| Crystal | Space group | Method | Cell volume per atom [Å³ per atom] | experimental value |
|---|---|---|---|---|
| LaBO₃ | Ama2, no. 40 | r2SCAN | 13.8 | LaBO3 (Pnma): volume 12.52 Å³/atom (diffraction) |
| Ba4Re6O19 | I23 | r2SCAN | 14.3 | - |
| PrPS | Pnma, no. 62 | r2SCAN | 22.6 | - |
| Tl2PtS2 | Pbam | r2SCAN | 24.3 | - |